DFT results

AlSb in P4/mmm
functional: MACE-MPA-0 (machine-learned potential)
cell volume per atom: 26 Å3/atom
lab value: AlSb (F-43m): volume 28.86 Å³/atom (diffraction)

HfTiSbP in #187, P3m1 order with 5% unlike pairs
functional: PBE
cell volume per atom: 19 Å3/atom

In2ClBr in R-3m
functional: WC
cell volume per atom: 33 Å3/atom

Co in #225, -2.4% biaxial strain in the (001) plane
functional: PBE
cell volume per atom: 11 Å3/atom
lab value: unstrained Co (Fm-3m): volume 11.13 Å³/atom (diffraction)

Ga3AlAs4 in #156, +3.6% uniaxial strain along [0001]
functional: PBEsol
cell volume per atom: 24 Å3/atom

SnTe2 in #227
functional: PET-OMat-S (machine-learned potential)
cell volume per atom: 33 Å3/atom

LaNdCuO4 in #107, -1.6% uniaxial strain along [110]
functional: PBE
cell volume per atom: 14 Å3/atom

InAl3P4 in #6, at 0.5 GPa
functional: PBEsol
cell volume per atom: 21 Å3/atom